Relaxed structures from a DFT study of Ce on Be's site in BeO (P63mc)

They can include metastable forms and reference structures, such as a clean host or a free molecule. Learned potentials proposed many of the starting structures, and made any amorphous part.

A periodic cell (Be111CeO112, charge +1, atomic moments summing to 0.9 μB), relaxed in r2SCAN with forces of up to 0.11 eV/Å left:
224
Lattice="-1.3454 11.6517 -4.3705 -9.4179 6.991 4.3705 9.4179 -2.3303 8.741" pbc="T T T"
O -1.344 8.563 -2.723
O -2.692 10.899 -2.724
O 0.005 10.898 -2.724
O -4.015 13.193 -2.722
Be -1.344 10.108 -2.179
Be -2.751 12.391 -2.009
O 0.003 3.568 -0.7
O -1.389 5.55 -0.539
O -2.698 7.802 -0.536
O 0.002 7.805 -0.536
O -4.038 10.099 -0.531
O -1.345 10.117 -0.526
O 1.349 10.102 -0.532
O -5.38 12.425 -0.531
O -6.701 14.736 -0.535
O -2.739 12.399 -0.418
Ce 0.003 1.565 0.032
Be -1.389 4.051 -0.021
Be -2.717 6.269 0.005
Be 0.003 6.273 -0.004
Be -4.037 8.554 -0.001
Be -1.345 8.563 0.004
Be 1.356 8.558 0.004
Be -5.375 10.878 0.003
Be -6.718 13.2 -0.002
Be -1.342 13.203 0.032
Be -8.04 15.486 0.004
Be -9.305 17.748 -0.017
Be -2.699 10.854 0.053
Be 0.011 10.854 0.053
Be -4.056 13.207 0.053
O -1.319 3.873 1.645
O 1.325 3.871 1.646
O -4.015 8.549 1.649
O -6.678 8.56 1.608
O -8.034 10.912 1.605
O 2.672 10.88 1.648
O -6.712 13.221 1.646
O -5.375 15.541 1.65
O -4.016 3.877 1.65
O -5.368 6.209 1.655
O -2.685 6.22 1.657
O 0.004 6.219 1.651
O 2.694 6.216 1.661
O -1.338 8.547 1.655
O 1.348 8.546 1.656
O 4.033 8.546 1.657
O -5.37 10.881 1.657
O -2.688 10.863 1.684
O -0.003 10.863 1.683
O -9.418 13.219 1.65
O -4.042 13.213 1.683
O -1.344 13.205 1.677
O -8.064 15.536 1.656
O 0.003 1.551 2.154
Be -2.681 3.103 2.194
Be 2.687 3.1 2.195
Be -4.019 5.434 2.189
Be 4.03 5.424 2.191
Be -1.34 5.456 2.196
Be 1.347 5.454 2.197
Be -5.336 7.764 2.175
Be -2.674 7.774 2.194
Be 0.004 7.775 2.193
Be 2.684 7.768 2.194
Be -6.714 10.106 2.158
Be -4.031 10.097 2.2
Be -1.345 10.092 2.214
Be 1.337 10.095 2.203
Be 3.997 10.098 2.177
Be -5.38 12.434 2.199
Be -2.688 12.427 2.203
Be 0.002 12.427 2.203
Be -8.053 12.473 2.172
Be -9.414 14.775 2.186
Be -6.713 14.769 2.19
Be -4.042 14.763 2.205
Be -8.054 17.083 2.193
Be 1.413 0.738 2.361
Be 0.003 3.179 2.365
O -7.689 7.546 3.68
O 6.351 9.88 3.682
O 4.046 0.781 3.841
O -2.671 3.098 3.846
O 2.68 3.095 3.847
O 5.379 3.107 3.838
O -6.656 5.346 3.833
O -4.004 5.423 3.837
O -1.337 5.439 3.843
O 1.347 5.435 3.844
O 4.018 5.406 3.84
O 5.319 7.676 3.832
O -5.266 7.756 3.834
O -2.657 7.769 3.844
O 0.004 7.764 3.843
O 2.671 7.755 3.842
O -6.759 10.082 3.831
O -4.039 10.099 3.848
O 1.318 10.095 3.849
O 3.927 10.088 3.834
O -5.383 12.425 3.846
O -2.69 12.427 3.85
O 0.003 12.428 3.849
O -8.023 12.541 3.833
O -6.708 14.789 3.84
O -4.043 14.757 3.843
O -1.351 10.095 3.856
O 1.4 0.746 3.951
O 0.003 3.164 3.954
Be -2.69 15.514 4.349
Be 4.036 -0.772 4.372
Be 2.718 1.554 4.424
Be 5.386 1.559 4.371
Be -4.019 3.875 4.372
Be -1.355 3.905 4.426
Be 1.363 3.902 4.427
Be 4.03 3.87 4.376
Be -5.334 6.189 4.366
Be -2.673 6.218 4.376
Be 0.005 6.217 4.381
Be 2.686 6.206 4.376
Be 5.355 6.165 4.374
Be 6.622 8.429 4.352
Be -6.567 8.504 4.354
Be -3.978 8.548 4.379
Be -1.329 8.544 4.382
Be 1.336 8.542 4.378
Be 3.999 8.521 4.366
Be 5.226 10.837 4.355
Be -5.377 10.876 4.377
Be -2.692 10.877 4.38
Be -0.013 10.875 4.38
Be 2.638 10.875 4.381
Be -8.023 11.042 4.351
Be -4.034 13.198 4.375
Be -1.343 13.199 4.375
Be 1.35 13.202 4.374
Be -6.694 13.257 4.38
Be -5.374 15.55 4.374
O 6.686 -0.76 5.98
O 5.38 1.559 6.027
O 4.038 3.882 6.025
O 6.718 3.906 6.014
O -5.374 6.215 6.018
O -2.683 6.217 6.028
O 0.005 6.213 6.034
O 2.691 6.213 6.029
O 5.378 6.216 6.024
O -6.742 8.53 6.018
O -4.03 8.546 6.027
O -1.336 8.545 6.032
O 1.344 8.542 6.029
O 4.038 8.545 6.017
O -5.396 10.861 6.023
O -2.696 10.871 6.027
O -0.001 10.875 6.027
O 2.691 10.871 6.028
O -4.045 13.184 6.021
O -1.344 13.197 6.028
O 1.36 13.186 6.02
O -2.698 15.492 5.981
O 2.702 1.56 6.054
O -1.354 3.896 6.058
O 1.361 3.894 6.059
Be 6.722 0.786 6.528
Be 8.056 3.151 6.542
Be 2.692 7.767 6.55
Be -4.058 14.725 6.546
Be -1.343 14.747 6.531
Be 4.038 0.778 6.568
Be 0.003 3.106 6.565
Be 2.703 3.108 6.576
Be 5.382 3.114 6.555
Be -4.028 5.437 6.554
Be -1.34 5.447 6.575
Be 1.348 5.444 6.576
Be 4.037 5.433 6.556
Be 6.723 5.453 6.556
Be -5.362 7.762 6.565
Be -2.684 7.771 6.554
Be 0.003 7.766 6.564
Be 5.368 7.761 6.562
Be -4.036 10.096 6.56
Be -1.345 10.102 6.554
Be 1.341 10.099 6.556
Be 4.024 10.09 6.563
Be -2.693 12.421 6.556
Be 0.004 12.423 6.556
Be 2.704 12.418 6.558
O 4.044 0.776 8.216
O 6.764 0.762 8.201
O 0.004 3.099 8.204
O 2.704 3.104 8.214
O 5.386 3.109 8.209
O -4.036 5.444 8.199
O -1.339 5.444 8.235
O 1.345 5.444 8.236
O 4.045 5.433 8.201
O -2.693 7.778 8.194
O 0.004 7.767 8.228
O 2.703 7.774 8.192
O -1.347 10.11 8.199
O 1.346 10.108 8.2
O -2.69 12.43 8.207
O 0.004 12.429 8.209
O -1.341 14.789 8.201
Be 5.381 1.558 8.744
Be 1.351 3.863 8.72
Be 4.042 3.883 8.743
Be -2.707 6.231 8.717
Be 2.715 6.225 8.716
Be -1.359 8.562 8.712
Be 1.367 8.561 8.712
Be -2.694 10.879 8.736
Be -0.002 10.877 8.735
Be -1.344 13.199 8.739
Be 0.003 6.219 8.756
O -1.377 8.583 10.346
O 1.36 3.84 10.352
O 0.004 6.221 10.502
Be -1.461 5.37 10.829
Be 1.468 5.37 10.828
Be 0.004 7.914 10.82
Be 2.719 3.072 10.916

A periodic cell (Be51CeO52, charge -3, atomic moments summing to 0.9 μB), relaxed in r2SCAN with forces of up to 0.30 eV/Å left:
104
Lattice="6.7271 6.991 0 -2.6908 9.3213 0 4.0363 2.3303 8.741" pbc="T T T"
Be 1.393 4.021 0.037
Be 5.265 6.124 0.029
Be 3.91 8.522 0.03
Be 5.349 11.034 0.047
O 4.028 3.861 1.649
O 0.004 6.21 1.649
O 1.324 8.549 1.649
O -0.002 10.853 1.645
O 2.696 10.869 1.642
O 4.03 13.229 1.636
O 1.364 3.916 1.688
O 2.702 6.237 1.653
O 5.361 6.193 1.687
O -1.346 8.542 1.651
O 4.012 8.549 1.689
O 5.369 10.909 1.696
O 6.704 8.57 2.032
Be 2.703 12.417 2.147
Be 2.675 3.09 2.178
Be 4.022 5.427 2.195
Be 1.354 5.458 2.2
Be -0.007 7.768 2.188
Be 2.678 7.779 2.197
Be 1.344 10.099 2.176
Be 4.042 10.1 2.189
Be 5.383 12.449 2.194
Be 4.027 14.774 2.184
Be 5.364 7.764 2.253
Be -1.357 10.1 2.251
Be 6.725 10.128 2.258
O 2.745 12.395 3.741
O 2.664 3.088 3.79
O 4.02 5.427 3.811
O 1.346 5.462 3.823
O -0.003 7.779 3.821
O 2.673 7.788 3.827
O 1.346 10.099 3.808
O 4.05 10.085 3.829
O 5.393 12.439 3.811
O 4.033 14.766 3.817
O 5.335 7.745 3.897
O 8.093 7.743 3.885
O 6.712 10.149 3.89
Be 4.065 3.832 4.299
Be 2.697 10.856 4.339
Be 4.054 13.21 4.332
Be 1.337 3.912 4.383
Be 2.678 6.225 4.382
Be 5.357 6.195 4.399
Be 4.022 8.538 4.4
Be 1.329 8.554 4.379
Be 6.721 8.553 4.365
Be 0.001 10.881 4.397
Be 5.376 10.897 4.39
Be 6.735 13.217 4.42
Be 5.375 15.526 4.405
O 4.187 3.67 5.78
O 2.719 10.776 5.945
O 4.09 13.204 5.929
O 5.404 6.236 5.995
O 2.693 6.309 5.952
O 4.04 8.538 6.034
O 9.402 8.502 5.993
O 1.317 8.565 6.006
O 6.727 8.561 6.021
O 5.358 10.884 6.021
O 8.018 10.866 5.954
O 6.647 13.275 5.974
O 5.349 15.534 6.025
Be 2.795 12.367 6.416
Be 1.323 10.143 6.539
Be 5.438 12.461 6.529
Be 6.709 14.733 6.531
Be 2.701 3.181 6.581
Be 2.655 7.782 6.554
Be 5.397 7.762 6.562
Be 8.068 7.757 6.559
Be 4.039 10.076 6.56
Be 6.728 10.129 6.55
Be 3.964 14.711 6.556
Be 4.015 5.444 6.654
Be 8.704 12.095 6.782
O 3.174 12.131 7.993
O 6.702 5.388 8.217
O 4.044 6.111 8.223
O 8.013 7.616 8.215
O 2.584 7.902 8.205
O 5.491 7.877 8.208
O 8.846 9.765 8.178
O 4.052 9.992 8.215
O 6.594 10.157 8.204
O 5.496 12.45 8.205
O 6.719 14.76 8.208
O 8.036 17.135 8.203
O 8.112 12.445 8.281
Ce 4.031 3.879 8.41
Be 4.055 8.494 8.72
Be 6.777 8.606 8.717
Be 2.749 10.796 8.718
Be 5.326 10.889 8.719
Be 4.132 13.154 8.712
Be 6.784 13.208 8.706
Be 5.348 15.463 8.729
Be 8.021 15.599 8.722

A periodic cell (Be51CeO52, charge +2), relaxed in HSE06 with forces of up to 0.20 eV/Å left:
104
Lattice="6.7271 6.991 0 -2.6908 9.3213 0 4.0363 2.3303 8.741" pbc="T T T"
Be 2.737 10.886 0.003
Be 1.331 13.163 0.003
Be 4.007 13.24 0.003
O 1.331 3.866 1.641
O -0.002 6.217 1.641
O 2.694 6.214 1.65
O 5.372 6.233 1.643
O 1.345 8.546 1.64
O 4.057 8.542 1.633
O -1.352 8.568 1.632
O -0.018 10.863 1.641
O 2.707 10.876 1.649
O 5.402 10.87 1.634
O 4.027 13.219 1.649
O 4.025 3.87 1.654
O 6.725 8.545 2.036
Be 2.691 3.102 2.197
Be 4.016 5.421 2.193
Be 1.342 5.456 2.183
Be 0.014 7.761 2.188
Be 2.677 7.765 2.186
Be 1.368 10.086 2.183
Be 4.043 10.102 2.19
Be 2.69 12.429 2.189
Be 5.381 12.452 2.185
Be 4.033 14.762 2.187
Be 5.295 7.724 2.33
Be -1.266 10.046 2.332
Be 6.723 10.196 2.331
O 1.346 5.444 3.813
O 4.036 5.423 3.85
O -0.001 7.764 3.824
O 2.687 7.777 3.819
O 1.349 10.094 3.813
O 4.047 10.092 3.823
O 2.685 12.431 3.848
O 5.383 12.431 3.818
O 4.041 14.768 3.817
O 2.691 3.105 3.854
O 8.103 7.742 3.907
O 5.347 7.751 3.905
O 6.723 10.139 3.906
Be 4.036 3.878 4.345
Be 2.676 6.232 4.338
Be 2.695 10.854 4.335
Be 4.053 13.215 4.335
Be 1.342 3.914 4.376
Be 5.394 6.203 4.374
Be 1.339 8.544 4.357
Be 4.015 8.548 4.394
Be 6.728 8.548 4.393
Be 0.02 10.857 4.376
Be 5.363 10.894 4.393
Be 6.729 13.208 4.357
Be 5.391 15.509 4.395
O 2.671 6.247 5.974
O 5.413 6.223 5.996
O 4.031 8.541 6.026
O 9.413 8.516 5.997
O 1.332 8.555 6.009
O 6.734 8.552 6.027
O 2.692 10.839 5.973
O 5.364 10.884 6.026
O 8.051 10.899 5.997
O 4.073 13.21 5.972
O 6.742 13.209 6.008
O 5.379 15.511 6.029
O 4.037 3.884 6.164
Be 4.034 5.563 6.433
Be 9.312 10.039 6.44
Be 2.803 12.362 6.42
Be 8.055 7.735 6.541
Be 2.671 7.801 6.537
Be 5.392 7.787 6.539
Be 1.341 10.095 6.524
Be 4.043 10.08 6.542
Be 6.701 10.104 6.538
Be 5.417 12.431 6.537
Be 8.078 12.445 6.525
Be 4.043 14.744 6.531
Be 6.73 14.755 6.549
O 4.034 5.812 8.073
O 9.095 9.913 8.078
O 3.023 12.238 8.063
O 6.686 5.389 8.207
O 8.02 7.688 8.203
O 5.414 7.82 8.198
O 2.645 7.854 8.199
O 4.067 10.042 8.196
O 6.665 10.098 8.195
O 5.481 12.425 8.2
O 8.131 12.419 8.202
O 6.728 14.76 8.21
O 8.057 17.148 8.203
Ce 4.052 3.884 8.736
Be 5.453 6.348 8.736
Be 9.313 8.416 8.738
Be 4.049 8.54 8.735
Be 6.723 8.559 8.739
Be 2.774 10.744 8.733
Be 5.371 10.864 8.735
Be 7.92 10.873 8.733
Be 4.204 13.177 8.737
Be 9.358 13.361 8.734

A periodic cell (Be51CeO52, charge +1, net moment 1 μB), relaxed in HSE06 with forces of up to 0.23 eV/Å left:
104
Lattice="6.7271 6.991 0 -2.6908 9.3213 0 4.0363 2.3303 8.741" pbc="T T T"
Ce 0.002 1.551 0.019
O 1.325 3.863 1.634
O 4.022 3.867 1.648
O -0.004 6.211 1.635
O 2.692 6.213 1.644
O 5.368 6.233 1.64
O 1.34 8.544 1.635
O 4.052 8.538 1.632
O -1.352 8.568 1.629
O -0.019 10.858 1.639
O 2.707 10.876 1.644
O 5.402 10.867 1.629
O 4.023 13.219 1.643
O 6.723 8.541 2.136
Be 2.685 3.096 2.187
Be 1.34 5.446 2.172
Be 4.02 5.422 2.186
Be 0.004 7.762 2.177
Be 2.68 7.767 2.176
Be 1.359 10.088 2.172
Be 4.046 10.096 2.178
Be 2.686 12.429 2.184
Be 5.378 12.442 2.174
Be 4.03 14.769 2.174
Be 5.313 7.735 2.337
Be -1.29 10.056 2.341
Be 6.72 10.166 2.34
O 2.685 3.101 3.845
O 1.344 5.444 3.804
O 4.03 5.42 3.841
O -0.003 7.759 3.819
O 2.681 7.777 3.812
O 1.351 10.091 3.805
O 4.047 10.091 3.818
O 2.683 12.429 3.838
O 5.379 12.432 3.811
O 4.038 14.769 3.81
O 5.324 7.741 3.922
O 8.116 7.729 3.923
O 6.719 10.157 3.922
Be 2.675 6.229 4.331
Be 2.694 10.854 4.329
Be 4.048 13.216 4.328
Be 1.343 3.915 4.376
Be 4.03 3.876 4.373
Be 5.386 6.197 4.373
Be 1.335 8.543 4.351
Be 4.008 8.546 4.394
Be 6.724 8.546 4.367
Be 0.022 10.855 4.375
Be 5.36 10.897 4.393
Be 6.728 13.204 4.35
Be 5.39 15.505 4.395
O 2.663 6.249 5.96
O 5.417 6.222 5.987
O 4.026 8.54 6.025
O 9.416 8.511 5.988
O 1.328 8.553 6.001
O 6.733 8.553 6.018
O 2.69 10.833 5.96
O 5.358 10.884 6.025
O 8.048 10.904 5.99
O 4.074 13.212 5.958
O 6.739 13.208 6.001
O 5.378 15.508 6.028
O 4.035 3.884 6.116
Be 4.031 5.569 6.448
Be 2.804 12.359 6.439
Be 8.056 7.738 6.537
Be 2.666 7.798 6.536
Be 5.393 7.785 6.535
Be 9.309 10.036 6.463
Be 1.339 10.097 6.524
Be 4.037 10.08 6.544
Be 6.703 10.104 6.536
Be 5.412 12.432 6.536
Be 8.079 12.443 6.523
Be 4.038 14.74 6.529
Be 6.728 14.753 6.546
O 4.03 5.881 8.034
O 9.043 9.881 8.048
O 3.074 12.206 8.029
O 6.681 5.383 8.197
O 8.013 7.67 8.199
O 5.423 7.832 8.193
O 2.63 7.867 8.194
O 4.068 10.029 8.194
O 6.651 10.103 8.192
O 5.495 12.428 8.195
O 8.132 12.421 8.193
O 6.725 14.758 8.203
O 8.052 17.145 8.193
Be 5.426 6.347 8.711
Be 9.303 8.438 8.717
Be 4.046 8.536 8.726
Be 6.728 8.561 8.73
Be 2.777 10.768 8.712
Be 5.366 10.866 8.727
Be 7.937 10.852 8.713
Be 4.186 13.154 8.716
Be 6.782 13.212 8.738
Be 9.379 13.361 8.712
Be 5.355 15.483 8.737
Be 8.036 15.581 8.737

A periodic cell (Be51CeO52, net moment 2 μB), relaxed in HSE06:
104
Lattice="6.7271 6.991 0 -2.6908 9.3213 0 4.0363 2.3303 8.741" pbc="T T T"
Be 2.75 10.882 0.008
Be 1.316 13.139 0.002
Be 4.002 13.259 0.002
O 1.34 3.877 1.648
O 0.003 6.21 1.645
O 5.37 6.223 1.65
O 1.34 8.545 1.647
O 4.045 8.54 1.641
O 5.399 10.884 1.645
O 4.028 3.865 1.655
O 2.7 6.219 1.651
O -1.338 8.549 1.65
O 0.001 10.858 1.655
O 2.711 10.877 1.655
O 4.027 13.222 1.651
O 6.723 8.548 2.102
Be 2.687 3.093 2.191
Be 1.348 5.445 2.178
Be 4.028 5.423 2.193
Be 0.006 7.761 2.188
Be 2.686 7.771 2.182
Be 1.359 10.092 2.182
Be 4.053 10.098 2.18
Be 2.692 12.428 2.189
Be 5.383 12.443 2.183
Be 4.036 14.773 2.179
Be 5.341 7.749 2.315
Be -1.315 10.074 2.299
Be 6.726 10.144 2.313
O 2.687 3.101 3.844
O 1.35 5.447 3.812
O 4.033 5.423 3.84
O 0.005 7.758 3.833
O 2.686 7.78 3.82
O 1.357 10.091 3.815
O 4.053 10.091 3.825
O 2.697 12.425 3.832
O 5.387 12.436 3.822
O 4.042 14.767 3.818
O 5.332 7.743 3.915
O 8.115 7.731 3.91
O 6.721 10.155 3.913
Be 2.682 6.229 4.34
Be 2.7 10.857 4.34
Be 4.052 13.216 4.341
Be 1.344 3.911 4.373
Be 4.041 3.871 4.384
Be 5.386 6.199 4.379
Be 1.341 8.545 4.363
Be 4.018 8.545 4.396
Be 6.73 8.546 4.358
Be 0.019 10.857 4.374
Be 5.369 10.896 4.395
Be 6.736 13.204 4.368
Be 5.392 15.512 4.394
O 4.064 3.867 6.048
O 5.415 6.221 5.989
O 2.664 6.256 5.963
O 4.032 8.54 6.031
O 9.415 8.513 5.985
O 1.331 8.555 6.01
O 6.736 8.553 6.019
O 2.695 10.829 5.967
O 5.358 10.885 6.03
O 8.038 10.903 5.984
O 4.084 13.213 5.965
O 6.749 13.206 6.016
O 5.382 15.509 6.029
Be 4.013 5.555 6.487
Be 8.061 7.74 6.546
Be 2.671 7.799 6.548
Be 5.398 7.78 6.548
Be 1.338 10.108 6.534
Be 6.702 10.104 6.544
Be 9.306 10.058 6.486
Be 2.806 12.36 6.474
Be 4.035 14.74 6.539
Be 4.036 10.082 6.56
Be 5.415 12.435 6.554
Be 8.104 12.429 6.551
Be 6.731 14.753 6.555
O 8.963 9.811 8.048
O 3.117 12.188 8.041
O 4.06 5.966 8.05
O 6.69 5.385 8.201
O 8.007 7.643 8.207
O 2.624 7.879 8.203
O 5.444 7.851 8.204
O 4.062 10.023 8.206
O 6.63 10.115 8.199
O 5.503 12.438 8.209
O 8.13 12.427 8.216
O 6.731 14.758 8.211
O 8.048 17.145 8.199
Ce 3.975 3.907 8.633
Be 5.437 6.352 8.726
Be 9.296 8.425 8.728
Be 4.053 8.535 8.733
Be 6.739 8.57 8.734
Be 2.772 10.798 8.73
Be 7.933 10.843 8.717
Be 5.352 10.876 8.734
Be 4.16 13.151 8.731
Be 9.396 13.365 8.723

A periodic cell (Be51CeO52, charge -1, net moment 3 μB), relaxed in HSE06 with forces of up to 0.19 eV/Å left:
104
Lattice="6.7271 6.991 0 -2.6908 9.3213 0 4.0363 2.3303 8.741" pbc="T T T"
Be 1.377 4.019 0.003
Be 5.254 6.122 0.004
Be 2.761 10.883 0.008
Be 5.355 11.035 0.001
Be 1.309 13.14 0.004
Be 3.994 13.272 0.005
O 1.349 3.893 1.66
O 4.028 3.865 1.655
O 0.003 6.206 1.654
O 2.698 6.226 1.655
O 5.363 6.211 1.661
O -1.341 8.536 1.651
O 1.334 8.546 1.654
O 4.028 8.548 1.653
O 0.012 10.861 1.654
O 2.711 10.877 1.657
O 5.384 10.893 1.657
O 4.025 13.223 1.654
O 6.707 8.558 2.061
Be 2.683 3.094 2.186
Be 1.351 5.444 2.186
Be 4.028 5.428 2.191
Be -0.001 7.763 2.19
Be 2.685 7.775 2.188
Be -1.344 10.091 2.244
Be 1.355 10.094 2.184
Be 4.052 10.098 2.188
Be 2.693 12.428 2.185
Be 5.381 12.44 2.187
Be 4.03 14.773 2.182
Be 5.355 7.763 2.273
Be 6.723 10.126 2.273
O 2.679 3.095 3.825
O 4.029 5.431 3.825
O 1.35 5.451 3.82
O 0.003 7.76 3.836
O 2.68 7.78 3.829
O 1.354 10.091 3.817
O 4.052 10.09 3.831
O 2.703 12.42 3.815
O 5.39 12.439 3.825
O 4.038 14.766 3.821
O 5.333 7.745 3.903
O 8.107 7.733 3.889
O 6.721 10.154 3.903
Be 6.728 8.547 4.345
Be 2.697 10.859 4.344
Be 4.048 13.214 4.343
Be 1.346 3.904 4.375
Be 4.037 3.871 4.366
Be 2.687 6.224 4.354
Be 5.377 6.202 4.378
Be 1.339 8.549 4.373
Be 4.022 8.54 4.396
Be 0.008 10.861 4.371
Be 5.374 10.894 4.393
Be 6.738 13.206 4.375
Be 5.385 15.52 4.391
O 4.061 3.86 5.954
O 5.417 6.226 5.99
O 2.669 6.253 5.971
O 4.033 8.536 6.033
O 9.408 8.508 5.985
O 1.329 8.56 6.016
O 6.735 8.554 6.017
O 2.696 10.821 5.96
O 5.363 10.884 6.03
O 8.044 10.903 5.986
O 4.09 13.213 5.957
O 6.753 13.208 6.017
O 5.375 15.507 6.029
Be 4.034 5.534 6.537
Be 1.335 10.131 6.548
Be 9.332 10.054 6.531
Be 2.797 12.367 6.485
Be 8.06 7.74 6.551
Be 2.67 7.792 6.559
Be 5.4 7.775 6.554
Be 4.034 10.082 6.562
Be 6.714 10.107 6.551
Be 5.415 12.436 6.557
Be 8.117 12.424 6.557
Be 4.013 14.727 6.555
Be 6.728 14.756 6.557
O 3.215 12.125 8.026
O 4.033 6.037 8.086
O 8.901 9.805 8.082
O 6.686 5.378 8.217
O 8.008 7.635 8.209
O 2.603 7.893 8.208
O 5.461 7.854 8.205
O 4.071 9.988 8.208
O 6.612 10.124 8.201
O 5.529 12.441 8.21
O 8.13 12.431 8.219
O 6.726 14.761 8.214
O 8.048 17.155 8.213
Ce 4.056 3.88 8.505
Be 4.054 8.511 8.735
Be 6.747 8.579 8.734
Be 2.792 10.785 8.734
Be 7.935 10.845 8.735
Be 5.344 10.875 8.735
Be 4.176 13.138 8.737

A periodic cell (Be51CeO52, charge -2, net moment 2 μB), relaxed in HSE06 with forces of up to 0.10 eV/Å left:
104
Lattice="6.7271 6.991 0 -2.6908 9.3213 0 4.0363 2.3303 8.741" pbc="T T T"
Be 5.262 6.119 0.012
Be 3.925 8.513 0.017
Be 1.413 4.069 0.052
Be 5.332 11.083 0.063
O 0.001 6.215 1.65
O 1.332 8.549 1.645
O -1.354 8.552 1.637
O -0.006 10.855 1.636
O 2.698 10.87 1.64
O 4.021 13.236 1.641
O 1.362 3.915 1.687
O 4.024 3.864 1.655
O 2.705 6.234 1.664
O 5.357 6.205 1.675
O 4.025 8.544 1.67
O 5.37 10.916 1.692
O 6.703 8.581 1.992
Be 2.679 3.091 2.186
Be 4.023 5.421 2.219
Be 1.352 5.465 2.209
Be -0.008 7.775 2.185
Be 2.683 7.78 2.196
Be -1.359 10.103 2.244
Be 1.345 10.098 2.174
Be 4.042 10.1 2.185
Be 2.697 12.419 2.16
Be 5.377 12.458 2.199
Be 4.021 14.778 2.184
Be 5.363 7.768 2.26
Be 6.721 10.137 2.27
O 2.661 3.081 3.8
O 1.344 5.463 3.829
O -0.013 7.781 3.817
O 2.678 7.792 3.824
O 1.343 10.097 3.806
O 4.054 10.082 3.821
O 2.736 12.393 3.764
O 5.386 12.439 3.814
O 4.023 14.765 3.822
O 4.019 5.402 3.861
O 5.337 7.74 3.893
O 8.081 7.739 3.871
O 6.712 10.146 3.887
Be 2.7 10.84 4.339
Be 4.047 13.207 4.332
Be 4.056 3.787 4.364
Be 1.336 3.913 4.368
Be 2.673 6.236 4.38
Be 5.352 6.191 4.406
Be 4.025 8.54 4.397
Be 1.322 8.552 4.366
Be 6.72 8.55 4.361
Be -0.01 10.861 4.386
Be 5.373 10.897 4.388
Be 6.725 13.221 4.416
Be 5.365 15.524 4.399
O 4.143 3.447 5.853
O 4.063 13.194 5.939
O 5.381 6.242 6.019
O 2.66 6.38 5.963
O 4.049 8.534 6.035
O 1.294 8.574 6.001
O 6.726 8.565 6.015
O 2.745 10.717 5.953
O 5.369 10.883 6.021
O 8.033 10.871 5.951
O 6.635 13.277 5.973
O 5.323 15.522 6.029
O 6.681 17.781 5.987
Be 2.828 12.276 6.403
Be 2.646 3.13 6.495
Be 1.315 10.115 6.517
Be 6.729 10.13 6.542
Be 5.435 12.457 6.525
Be 3.967 14.713 6.546
Be 6.693 14.732 6.529
Be 8.048 7.739 6.553
Be 2.63 7.843 6.553
Be 5.407 7.787 6.56
Be 4.066 10.057 6.561
Be 3.946 5.714 6.697
Be 8.718 12.119 6.759
O 3.155 12.129 8.003
O 8.93 9.792 8.113
O 6.67 5.379 8.218
O 4.045 6.162 8.234
O 8.011 7.634 8.22
O 2.578 7.93 8.207
O 5.494 7.892 8.21
O 4.076 10.001 8.214
O 6.635 10.145 8.205
O 5.505 12.441 8.202
O 6.712 14.763 8.208
O 8.038 17.161 8.194
O 8.151 12.432 8.286
Ce 4.043 3.953 8.386
Be 4.057 8.512 8.731
Be 6.774 8.603 8.735
Be 2.77 10.781 8.715
Be 5.353 10.883 8.724
Be 4.152 13.135 8.713
Be 6.795 13.206 8.711
Be 5.341 15.465 8.739
Be 8.008 15.616 8.731

A periodic cell (Be51CeO52, charge -3, net moment 1 μB), relaxed in HSE06 with forces of up to 0.29 eV/Å left:
104
Lattice="6.7271 6.991 0 -2.6908 9.3213 0 4.0363 2.3303 8.741" pbc="T T T"
Be -1.221 8.395 0.065
Be 0.214 10.81 0.068
O 1.342 3.892 1.646
O 4.035 3.871 1.64
O 0.009 6.188 1.647
O 2.695 6.223 1.629
O 1.342 8.543 1.647
O 4.039 8.551 1.639
O 5.392 10.882 1.646
O 5.371 6.22 1.65
O -1.325 8.501 1.7
O 0.05 10.854 1.695
O 2.727 10.884 1.659
O 4.024 13.212 1.661
O 6.776 8.522 1.98
Be 2.686 3.093 2.167
Be 1.355 5.436 2.183
Be 4.031 5.44 2.162
Be 0.019 7.743 2.21
Be 2.695 7.772 2.179
Be 5.395 7.767 2.232
Be 1.384 10.086 2.21
Be 4.061 10.098 2.181
Be 6.741 10.093 2.239
Be 2.685 12.437 2.207
Be 5.382 12.429 2.185
Be 4.035 14.754 2.198
Be -1.306 10.063 2.272
O 2.643 3.076 3.766
O 1.356 5.442 3.809
O 4.039 5.476 3.76
O 0.018 7.74 3.819
O 2.703 7.782 3.799
O 1.375 10.091 3.823
O 4.063 10.09 3.811
O 5.393 12.417 3.812
O 4.042 14.749 3.823
O 8.109 7.725 3.875
O 5.364 7.762 3.855
O 6.72 10.126 3.864
O 2.667 12.438 3.851
Be 3.937 3.93 4.349
Be 5.397 6.209 4.347
Be 1.338 3.895 4.386
Be 2.692 6.235 4.367
Be 1.352 8.544 4.42
Be 4.036 8.535 4.381
Be 6.744 8.535 4.356
Be 0.018 10.848 4.359
Be 2.709 10.864 4.38
Be 5.383 10.875 4.391
Be 4.046 13.199 4.379
Be 6.741 13.204 4.375
Be 5.403 15.508 4.439
O 3.537 4.163 5.79
O 5.398 6.242 5.93
O 9.386 8.549 5.936
O 2.63 6.331 5.967
O 1.349 8.482 5.971
O 4.063 8.514 6.011
O 6.737 8.536 6.006
O 2.808 10.784 5.957
O 5.372 10.848 6.024
O 7.919 10.905 5.985
O 4.175 13.128 5.957
O 6.753 13.201 5.996
O 5.485 15.562 5.987
Be 4.039 5.522 6.449
Be 2.601 3.072 6.451
Be 5.415 7.738 6.526
Be 8.101 7.704 6.511
Be 2.635 7.828 6.531
Be 6.692 10.083 6.55
Be 5.459 12.427 6.547
Be 8.097 12.446 6.499
Be 6.753 14.805 6.504
Be 4.057 10.034 6.554
Be 6.105 4.99 6.74
Be 1.397 10.865 6.739
Be 2.916 12.291 6.703
O 4.001 6.015 8.058
O 8.895 9.853 8.056
O 8.024 7.649 8.202
O 5.467 7.815 8.193
O 2.601 7.895 8.218
O 4.086 9.935 8.209
O 6.604 10.108 8.21
O 5.586 12.444 8.21
O 8.147 12.43 8.192
O 6.738 14.77 8.21
O 6.676 5.353 8.278
O 3.321 12.065 8.267
O 8.055 17.188 8.281
Ce 4.083 3.854 8.374
Be 5.397 6.315 8.732
Be 4.058 8.471 8.72
Be 9.295 8.486 8.733
Be 6.747 8.562 8.71
Be 5.331 10.876 8.724
Be 7.929 10.858 8.718
Be 6.83 13.234 8.731
Be 9.388 13.363 8.722
Be 5.347 15.468 8.693
Be 8.025 15.622 8.713
